DFT results

Task: estimate the MS2 result for Mo2Ir2NiSi4 [P3m1] (on the lattice of Mo2Co2NiSi4).
Answer: computed band gap 0.0 eV

Q: What does EAM (force field) give for L10 NiFe [P4/mmm] (started as P4/mmm)?
A: The E − E(P4mm) is 0.25 meV/atom.

Q: What does MACE-MPA-0 (machine-learned potential) give for LaFe4Sb12 [No. 204] (+1.5% equibiaxial strain in (111))?
A: The E_strained − E_unstrained is 5.161 meV/atom and the average of the two in-plane principal stresses (tension taken as positive) is 2.381 GPa.

Task: estimate the GGA-PBEsol result for Si2CGe [No. 156].
Answer: atomic volume 15 Å3/atom

Task: estimate the PBE+U result for KNi2F5 [Imma].
Answer: atomic volume 15 Å3/atom

Task: estimate the LDA (VWN) result for CdCl2 [No. 166] (under biaxial strain of +2% in the (0001) plane, other dimensions fixed).
Answer: computed band gap 3.0 eV
When unstrained CdCl2 (R-3m) is measured, the band gap is 6.4 eV (single crystal, near-normal-incidence reflectance).

Q: What does GGA-PBEsol give for NaLiNb2O6 [No. 146] (-0.75% equibiaxial strain in (11-20))?
A: The cell length c is 13.70 Å, the theoretical density is 4.610 g/cm^3, the mean nearest-neighbour distance is 1.954 Å, the shortest Nb–X distance (X in the first shell) is 1.878 Å, the d_max from Nb to its first coordination shell is 2.117 Å and the strain component in the direction normal to (11-20) is 0.473 %.

Task: estimate the r²SCAN result for purple gold (AuAl2) (under uniaxial strain of +1% in the [111] direction).
Answer: density of electronic states g(E) within roughly 0.2 eV on either side of the Fermi level 0.294 states/eV per atom, Fermi-surface average of v_F 11.16 10⁵ m/s, E_strained − E_unstrained 0.854 meV/atom and stress along the uniaxial loading direction (positive for tension) 1.476 GPa

Q: What does MACE-MPA-0 (machine-learned potential) give for WC-type NbN (+1.5% equibiaxial strain in (0001))?
A: The E_strained − E_unstrained is 11.51 meV/atom and the average of the two in-plane principal stresses (tension taken as positive) is 11.05 GPa.

Q: What does SevenNet-0 (machine-learned potential) give for Mg3Cu5O8 [Pm]?
A: The formation enthalpy is -1.3 eV atom⁻¹.

Task: estimate the GLLB-SC result for SnGe3Se4 [No. 6] (+1.5% strain along [010], no Poisson relaxation).
Answer: computed band gap 1.3 eV

Task: estimate the GGA-PBE result for MnNi3 [No. 123] (under uniaxial strain of -1.6% in the [001] direction).
Answer: average lateral strain 0.636 %

Task: estimate the DFT-LDA result for Ga2AlN3 [No. 156] (under uniaxial strain of +0.8% in the [0001] direction).
Answer: atomic volume 11 Å3/atom

Task: estimate the PBE0 result for GeO2 [No. 15].
Answer: computed band gap 6.3 eV
In experiments on GeO2 (rutile, P42/mnm), the band gap is 4.68 eV.

Q: What does HSE give for BaHfV2O7 [No. 74]?
A: The largest local magnetic moment (spin contribution) is 1.217 μ_B.

Task: estimate the GGA-PBE result for Cd3MgS3Se [No. 156].
Answer: atomic volume 26 Å3/atom